Simulation summary

* Ag2InScO4 [P-3m1]: r2SCAN+rVV10 computed band-gap energy 1.24 eV
* HfSSe, ultrathin sheet: PBE computed band-gap energy 0.87 eV
* intermetallic CoAuInBi [Pmn2₁], +4.5% shear strain between [001] and [010]: LDA computed band-gap energy 0.00 eV
* nickel niobium sulfide (NiNbS₄) [P6̄m2], +1.2% biaxial strain in the (0001) plane: vdW-DF-cx computed band-gap energy 0.00 eV
* Al2SbAs [P-4m2], at 4 GPa: rSCAN computed band-gap energy 1.05 eV
* marcasite-type ruthenium diphosphide [Pnnm], +3% uniaxial strain along [100]: HSE06@PBE computed band-gap energy 0.79 eV [experiment: unstrained RuP2 (Pnnm): optical gap = 0.8 eV (single crystal, 298 K, contains 0.85 wt% Sn from flux, optical absorption edge)]
* Cd₃Be₃S₅Se [P3m1]: r2SCAN computed band-gap energy 2.19 eV
* MgCd2Zn3O6 [C222], +0.5% biaxial strain in the (010) plane: HSE06@PBE computed band-gap energy 2.03 eV
* niobium molybdenum arsenide (NbMoAs₄) [Cm], +2.4% uniaxial strain along [010]: SCAN computed band-gap energy 0.00 eV
* rubidium copper trifluoride [Pm3̄m]: PBE computed band-gap energy 0.00 eV
* HfSnGe₄Si₂O₁₆ [C2/m], +4.5% shear strain between [001] and [010]: HSE06@PBE computed band-gap energy 4.01 eV
* rutile hafnia: r2SCAN computed band-gap energy 4.47 eV [experiment: HfO2 (phase not stated): band gap = 5.55 eV]
* calcium cobalt oxide (CaCo₄O₈) [R3̄m], +1% uniaxial strain along [0001]: PBE computed band-gap energy 0.00 eV
* 2H-aluminum nitride, +1% uniaxial strain along [0001]: GW (G₀W₀@PBEsol) computed band-gap energy 5.75 eV [experiment: unstrained AlN (2H, P63mc): band gap = 6.2 eV (direct)]
* strontium aluminum niobate [P4/mmm], on the lattice of Sr2RuNbO6: r2SCAN computed band-gap energy 0.91 eV
* CdZnCl4 [C2/m], +1.2% biaxial strain in the (100) plane: HSE06@PBE computed band-gap energy 4.87 eV
* lanthanum manganite [Pm3̄m]: vdW-DF-cx computed band-gap energy 0.00 eV [experiment: LaMnO3 (Jahn-Teller distorted perovskite, Pnma): band gap = 1.5 eV (single crystal, reflectance with Kramers-Kronig analysis)]
* InBN₂ [P6̄m2]: HSE06 computed band-gap energy 0.00 eV
* PbHgSeTe [Pmm2]: PBEsol+D3(BJ) (remark: doubtful: so small a gap may close between the k-points) computed band-gap energy 0.08 eV
* ordered MgS₀.₅Se₀.₅ [P3m1]: HSE06@PBE computed band-gap energy 3.58 eV
* indium gallium aluminum antimonide (InGaAlSb₃) [Imm2]: WC computed band-gap energy 0.15 eV
* ordered AlSe₀.₅S₀.₅ [P3m1]: PBE+D3(BJ) computed band-gap energy 1.21 eV
* L21 NbFe₂Al, +1.5% biaxial strain in the (001) plane, other dimensions held: GLLB-SC computed band-gap energy 0.61 eV
* tantalum vanadium oxide (TaVO₄) [P4̄2₁m], spins alternating (100) planes: PBEsol computed band-gap energy 0.00 eV